DFT results

- As1 Li2 N1 Pb1 (P4/mmm, tetragonal), biaxial ε∥ = +0.5%, (001) plane: MACE-MPA-0 (machine-learned potential) (remark: without LO-TO splitting) highest phonon wavenumber at q = 0 (without LO–TO splitting) 479 cm⁻¹
- MgSnBi2 (R3m): PET-MAD-S 1.6 (machine-learned potential) (remark: without LO-TO splitting) highest phonon wavenumber at q = 0 (without LO–TO splitting) 269 cm⁻¹
- In1 N3 Sc2 (P-3m1, trigonal): MACE-MPA-0 (machine-learned potential) (remark: without LO-TO splitting) highest phonon wavenumber at q = 0 (without LO–TO splitting) 575 cm⁻¹
- Ag1 Al1 Co1 (I4mm, tetragonal), biaxial ε∥ = +4.5%, (001) plane: MACE-MPA-0 (machine-learned potential) (remark: without LO-TO splitting) highest phonon wavenumber at q = 0 (without LO–TO splitting) 257 cm⁻¹
- Bi1 Cs4 H12 Ta1 (P-3m1, trigonal): PET-MAD-S 1.6+D3(BJ) (machine-learned potential) (remark: without LO-TO splitting) highest phonon wavenumber at q = 0 (without LO–TO splitting) 1740 cm⁻¹
- Mg2 O3 Zn1 (I4/mmm, tetragonal), +1.6% [100] uniaxial strain: PBEsol (remark: without LO-TO splitting) highest phonon wavenumber at q = 0 (without LO–TO splitting) 560 cm⁻¹
- Pb2 S1 Se1 (R-3m, rhombohedral): PBE (remark: without LO-TO splitting) highest phonon wavenumber at q = 0 (without LO–TO splitting) 183 cm⁻¹
- L10 iron palladium: MACE-MPA-0 (machine-learned potential) (remark: without LO-TO splitting) highest phonon wavenumber at q = 0 (without LO–TO splitting) 208 cm⁻¹
- In2SeS (P-3m1), -4.5% biaxial strain in the (0001) plane: PET-OMAD-S+D3(BJ) (machine-learned potential) (remark: without LO-TO splitting) highest phonon wavenumber at q = 0 (without LO–TO splitting) 322 cm⁻¹
- SiGe (P-6m2): Tersoff (force field) (remark: without LO-TO splitting) highest phonon wavenumber at q = 0 (without LO–TO splitting) 502 cm⁻¹; vs experiment: Si0.5Ge0.5 (diamond-type random alloy, Fd-3m): highest zone-centre phonon = 490 cm⁻¹ (film, 300 K, Raman scattering)
- As1 Cu1 Li2 (Fm-3m, cubic): PET-MAD-S 1.6 (machine-learned potential) (remark: without LO-TO splitting) highest phonon wavenumber at q = 0 (without LO–TO splitting) 391 cm⁻¹
- ZrRu2N3 (I4/mmm): MACE-MPA-0 (machine-learned potential) (remark: without LO-TO splitting) highest phonon wavenumber at q = 0 (without LO–TO splitting) 526 cm⁻¹
- Hg1 O2 Zn1 (P3m1, trigonal): MACE-MPA-0 (machine-learned potential) (remark: without LO-TO splitting) highest phonon wavenumber at q = 0 (without LO–TO splitting) 519 cm⁻¹
- MoTe2, sheet, +4% biaxial strain in its plane: Stillinger-Weber (force field) (remark: without LO-TO splitting) highest phonon wavenumber at q = 0 (without LO–TO splitting) 333 cm⁻¹
- rhenium trioxide (P6322, hexagonal), +3% biaxial strain parallel to (0001), zero out-of-plane strain: MACE-MPA-0 (machine-learned potential) (remark: without LO-TO splitting) highest phonon wavenumber at q = 0 (without LO–TO splitting) 793 cm⁻¹
- Hf1 O8 Zr3 (Pmm2, orthorhombic), biaxial ε∥ = +3%, (010) plane: PET-OMat-S (machine-learned potential) (remark: without LO-TO splitting) highest phonon wavenumber at q = 0 (without LO–TO splitting) 694 cm⁻¹